compound & symmetry & case & method & remark & result & lab value \\
\hline
Fe$_5$Pb & P$\bar{3}$m1 & spins ferromagnetic & RPA@PBEsol & doubtful: it includes the strain energy of another functional's geometry & formation enthalpy 0.22 eV/atom & - \\
RuFe$_2$ZnC & P4/mmm & - & r²SCAN & - & N(E) within ~0.2 eV of E$_F$ 0.679 states/eV per atom; spin polarization near the Fermi level -47.61 %; largest single-site spin moment (m$_{max}$) 2.432 Bohr magnetons & - \\
Li$_4$MnPd$_5$ & P4/mmm & - & GGA-PBEsol & not the ground state & cell volume per atom 13.1 Å^3/atom & - \\
LuAu$_2$ & P6/mmm & +3.6% uniaxial strain along [0001] & GGA-PBEsol & - & lowest zone-center optical phonon frequency (negative if imaginary) 43.59 cm-1 & - \\
C13H6F3I2N & P212121 & at 2 GPa & PET-OMAD-S+D3(BJ) (machine-learned potential) & - & cell volume per atom 11.4 Å^3/atom & C13H6F3I2N (P212121) at ambient pressure: volume = 13.91 Å³/atom (120 K, diffraction) \\
Fe3Ni2 & P-3m1 & - & r²SCAN & doubtful: it includes the strain energy of another functional's geometry & formation enthalpy 0.21 eV/atom & - \\
MgZn$_4$STe$_4$ & I$\bar{4}$m2 & - & vdW-DF-C09 & - & formation enthalpy -0.46 eV/atom & - \\
NiPtTe10 & C2/m & -2% biaxial strain in the (001) plane & r²SCAN & - & maximum first-shell bond length around nickel 2.618 Å; strain perpendicular to the (001) plane 1.281 % & - \\
PbTiAs$_2$O$_8$ & P$\bar{3}$ & on the lattice of BaTiAs2O8 & HSE06+BSE & - & median optical transition energy 6.288 eV & - \\
TiIrCoAl & F$\bar{4}$3m & - & MACE-MPA-0 (machine-learned potential) & - & formation enthalpy -0.80 eV/atom & - \\
Sc$_4$CGa$_2$ & I4/mmm & - & HSE06 & - & lowest zone-center optical phonon frequency (negative if imaginary) 124.9 cm-1 & - \\
CrAs2 & Pa-3 & - & HSE06 & doubtful: it includes the strain energy of another functional's geometry & relative total energy (C2/m phase taken as zero) -247.8 meV/atom & - \\